According to WC, the (110) surface plane of AlGaMn2 (space group Pmmm, no. 47) (13.0 Å film) has a magnetic moment per atom of 1.3 Bohr magnetons per atom.
At the r²SCAN level, the (010) surface plane of O6Sr2WZn (space group P21/c, no. 14) (5.6 Å film) shows an IP of 5.4 eV.
According to GGA-PBEsol, the (10-10) surface of cinnabar-type HgSe (space group P3121) (9.8 Å film) has a surface energy per unit area of 0.3 J m⁻².
According to r2SCAN+D4, the (110) surface plane of BeTe (space group F-43m, no. 216) (17.8 Å film) has a calculated minimum direct band gap of 2.514 eV. When bulk BeTe (zinc blende, F-43m) is measured, the smallest direct gap is 4.1 eV (300 K, optical reflection).
At the PET-OMat-S+D3(BJ) (machine-learned potential) level, InN2Sc (space group Pmm2, no. 25) shows a G_VRH of 112.5 GPa, an E_VRH of 280.2 GPa and a Poisson's ratio (Hill) of 0.246.
At the GGA-PBEsol level, a neutral N vacancy (site 2 of 8) in Si5GeN8 (space group Pm) (28-atom cell) shows a calculated largest Eg near the Fermi energy of 1.639 eV and a calculated ε(lowest unoccupied) − ε(highest occupied) of 0.519 eV.
At the GGA-PBE level, the (010) surface plane of AlBa2Sb (space group Amm2, no. 38) (5.2 Å film) shows an IP of 2.4 eV.
At the GGA-PBE level, the (11-20) surface plane of N2TaV (space group P-6m2, no. 187) (4.3 Å film) shows a DOS within ~0.2 eV of EF of 1.029 states/eV per atom.
At the GGA-PBE level, the (11-20) surface plane of Li2Zn (space group R3m, no. 160) (7.1 Å film) shows a DOS within ~0.2 eV of EF of 0.392 states/eV per atom.
At the revPBE level, the (10-10) surface plane of GaN (13.9 Å film) (remark: doubtful: it includes the strain energy of another functional's geometry) shows a surface energy per unit area of 1.5 J m⁻².
At the r²SCAN level, the (001) surface plane of AuO2 (space group I41/amd, no. 141) (7.1 Å film) shows a work function φ of 6.6 eV.
According to r²SCAN, the (001) surface plane of sellaite (F2Mg) (7.6 Å film) (remark: doubtful: it includes the strain energy of another functional's geometry) has a surface energy per unit area of 1.2 J m⁻².
At the PBE+D3(BJ) level, tantalum incorporated on the niobium sublattice (TaNb) in Cl6KNb (space group P21, no. 4) (1 in 4) shows a lattice parameter a of 6.738 angstrom, a b of 10.24 angstrom, a lattice parameter c of 6.738 angstrom, an avg. dopant–NN distance (6 neighbors) of 2.366 angstrom and a ΔV/V (per-atom volumes) of 0.215 %.
At the GGA-PBEsol level, Al3InAsSb3 (space group Pm) shows a polycrystalline longitudinal sound velocity of 4.457 km s⁻¹, a shear sound speed (polycrystalline) of 2.472 km s⁻¹ and a Debye temperature from elastic wave velocities of 267.5 K.
According to GGA-PBEsol, the (11-20) surface plane of CoPd (space group P-6m2, no. 187) (8.0 Å film) has a DOS within ~0.2 eV of EF of 1.193 states/eV per atom, a spin polarization around the Fermi energy of -84.03 % and a highest spin magnetic moment among all atomic sites of 1.999 μB.
According to GGA-PBE, an atomically thin sheet of HfSeTe (under +2.4% of biaxial strain in its plane) has an IP of 5.1 eV.
At the PET-MAD-S 1.6 (machine-learned potential) level, the (111) surface plane of antifluorite Li2Se (space group Fm-3m, no. 225) (3.4 Å film) shows a surface energy per unit area of 0.3 J m⁻².
According to GGA-PBE, the (110) surface of CsRbFCl (space group P4mm) (6.3 Å film) has a surface energy per unit area of 0.1 J m⁻².
According to GGA-PBE, a neutral tantalum-on-lithium antisite defect (TaLi) in LiNaO6Ta2 (space group R3, no. 146) (40-atom cell) (remark: doubtful: the moment doesn't fit the electron count, so bands are partly filled on this k-mesh) has a net spin magnetic moment per cell of 0.738 μB and a highest spin magnetic moment among all atomic sites of 0.073 μB.
According to GGA-PBEsol, the (11-20) surface plane of Al3CoCu (space group P3m1, no. 156) (6.1 Å film) has a surface energy per unit area of 1.8 J m⁻².
According to PET-OMAD-S (machine-learned potential), the neutral zirconium vacancy (VZr) in GeSbZr (space group P4/nmm, no. 129) (24-atom cell, from the pure elements) has a ΔEf of 4.0 eV.
At the rev-vdW-DF2 level, an atomically thin sheet of CGePbTe (space group R3m, no. 160) (1 layer) shows a DOS within ~0.2 eV of EF of 0.233 states/eV per atom.
According to GGA-PBEsol, Ge3Si2Sn (space group Cm, no. 8) has a calculated ε(lowest unoccupied) − ε(highest occupied) of 0.181 eV.
At the GGA-PBE level, the (110) surface plane of double perovskite Ba2O6TaY (space group Fm-3m, no. 225) (11.9 Å film) shows a calculated band gap Eg of 2.4 eV. As measured, bulk Ba2O6TaY (Fm-3m) has a band gap of 4.6 eV (powder, diffuse reflectance).
According to HSE, the (001) surface plane of rock salt NSc (13.5 Å film) (remark: doubtful: differences from other cells or methods may come from unequal k-meshes, smearings or other settings) has a calculated minimum direct band gap of 0.944 eV. In the lab, bulk NSc (rock-salt, Fm-3m) shows a smallest direct gap of 2.1 eV.
At the GGA-PBE level, silicon incorporated on the boron sublattice (SiB) in BScSe3 (space group I-4m2, no. 119) (under -1.5% of biaxial strain in the (001) plane (on the ordered crystal's own axes), 1 in 5) shows a DOS within ~0.4 eV of EF of 0.160 states/eV per atom.
At the r2SCAN+rVV10 level, an atomically thin sheet of GeSb2SeTe3 (space group R3m, no. 160) (1 layer) (remark: doubtful: it includes the strain energy of another functional's geometry) shows a formation energy from the elements of -0.1 eV/atom.
At the GGA-PBE level, the (010) surface plane of O2Si (space group Cc, no. 9) (8.8 Å film) shows an EA of 4.9 eV. In the lab, O2Si (amorphous) shows an electron affinity of 0.9 eV (300 K, approximate).
According to PET-OMat-S+D3(BJ) (machine-learned potential), the (100) surface plane of Cl5K4Na (space group C2/m, no. 12) (12.8 Å film) has a surface energy per unit area of 0.5 J m⁻².
According to HSE, yttrium incorporated on the barium sublattice (YBa) (5-fold site) in Ba2S3 (space group I41md, no. 109) (25% Y) (remark: doubtful) has a calculated largest Eg near the Fermi energy of 0.632 eV, a net spin magnetic moment per cell of 0.333 μB and a highest spin magnetic moment among all atomic sites of 0.113 μB.
At the GGA-PBEsol level, the (100) surface plane of Al4CuRu (space group I422, no. 97) (11.9 Å film) shows a surface energy per unit area of 1.8 J m⁻².
At the r2SCAN+D3(BJ) level, an atomically thin sheet of Hf3SSe5 (space group Cm, no. 8) (2 layers) shows a calculated minimum direct band gap of 1.135 eV.